We ran DFT-PBEsol on orthorhombic WSi₂C₃(100) [Imm2, #44] (7.6 Å thick layer) and found that its calculated band gap is 0.0 eV.
We ran hybrid DFT (HSE06) on monoclinic MgCd₃Zn₂Se₆ [Cm, #8] and found that its calculated band gap is 2.0 eV.
We ran DFT-PBEsol on cubic Y₃Al(111) [Pm3̄m, #221] (10.9 Å thick layer) and found that its calculated band gap is 0.0 eV.
We ran DFT-PBEsol on orthorhombic iron diantimonide(001) [Pnnm, #58] (6.2 Å thick layer) (remark: doubtful) and found that its calculated band gap is 0.0 eV. Experimentally, bulk FeSb2 (marcasite, orthorhombic Pnnm) has a band gap of 0.03 eV (single crystal, four-probe resistivity).
When In3AlN4 [R-3m] is calculated with hybrid DFT (HSE06), the calculated band gap is 1.9 eV.
When the (100) surface of Pt5Cu2Ga [Pbam] (10.7 Å film) is calculated with HISS, the calculated band gap is 0.0 eV.
We ran DFT (r2SCAN) on a (001) film of Ni2AuCu8 (about 11 Å thick (on the ordered crystal's own axes), with Li for the outermost Cu) and found that its calculated band gap is 0.0 eV.
We ran HISS on tetragonal magnesium dicarbide(110) [P4₂/mnm, #136] (8.3 Å thick layer) and found that its calculated band gap is 4.6 eV.
When hexagonal SrIrZn₂(101̄0) [P6₃/mmc, #194] (7.4 Å thick layer) is calculated with hybrid DFT (HSE06), the calculated band gap is 0.0 eV.
We ran GW (G0W0 from r2SCAN) on tetragonal SnZnHg₂S₄ [P4̄2m, #111] and found that its calculated band gap is 0.8 eV.
We ran hybrid DFT (HSE06) on orthorhombic Ca₂CdAsSb [Cmc2₁, #36] and found that its calculated band gap is 1.3 eV.
When rhombohedral CdZn₄S₂Se₃(112̄0) [R3m, #160] (6.0 Å thick layer) is calculated with HISS, the calculated band gap is 3.4 eV.
When ZrMo4 [I4/m] is calculated with DFT (r2SCAN), the calculated band gap is 0.0 eV.
We ran DFT-PBEsol on monoclinic Y₃Ru₄Bi [C2/m, #12] and found that its calculated band gap is 0.0 eV.
When tetragonal W₃GeSi₅(110) [I4mm, #107] (6.8 Å thick layer) is calculated with N12, the calculated band gap is 0.0 eV.
When orthorhombic MnCoB₂(010) [Pmc2₁, #26] (11.9 Å thick layer) is calculated with DFT-PBEsol, the calculated band gap is 0.0 eV.
When monoclinic OsRuP₄(110) [P2/m, #10] (5.0 Å thick layer) is calculated with hybrid DFT (HSE06), the calculated band gap is 0.5 eV.
We ran HSEsol on hexagonal SrMgAl₄(101̄0) [P6/mmm, #191] (12.0 Å thick layer) and found that its calculated band gap is 0.0 eV.
When tetragonal NbVO₅(100) [P4/nmm, #129] (16.9 Å thick layer) is calculated with optPBE-vdW, the calculated band gap is 1.7 eV.
When orthorhombic MgPb₄S₄Se [Imm2, #44] is calculated with DFT (LDA), the calculated band gap is 0.4 eV.
We ran r2SCAN+SOC on monoclinic Ba₃Ga₂(110) [C2/c, #15] (12.3 Å thick layer) and found that its calculated band gap is 0.0 eV.
We ran DFT (r2SCAN) on monoclinic CsIBr [Cm, #8] and found that its calculated band gap is 2.0 eV.
When monoclinic LiRhZn [Pm, #6] is calculated with HSE12+SOC, the calculated band gap is 0.0 eV.
We ran HISS on the (100) surface of Sn5As4P [I4/mmm] (6.0 Å film) and found that its calculated band gap is 0.0 eV.
We ran HISS on orthorhombic LaCrS₃(001) [Pnma, #62] (6.5 Å thick layer) and found that its calculated band gap is 2.2 eV.
When Ti4Pd2SiGe3 [Amm2] is calculated with DFT (LDA), the calculated band gap is 0.0 eV.
We ran DFT (r2SCAN) on orthorhombic Pb₃Sn₂SeTe₄ [Imm2, #44] and found that its calculated band gap is 0.5 eV.
When tetragonal Fe₃Co₃Pt₂Ni₂ [P4mm, #99] is calculated with PBEsol+DMFT, the calculated band gap is 0.0 eV.
We ran DFT (LDA) on orthorhombic MgHg₄S₂Se₃ [Imm2, #44] and found that its calculated band gap is 0.0 eV.
We ran hybrid DFT (HSE06) on orthorhombic Rb₂PdSSe(100) [Imm2, #44] (7.4 Å thick layer) and found that its calculated band gap is 1.1 eV.
We ran hybrid DFT (HSE06) on zircon-type ScAsO4 [I41/amd] and found that its calculated band gap is 5.8 eV.
When monoclinic tantalum diarsenide(010) [C2/m, #12] (10.1 Å thick layer) is calculated with hybrid DFT (HSE06), the calculated band gap is 0.0 eV.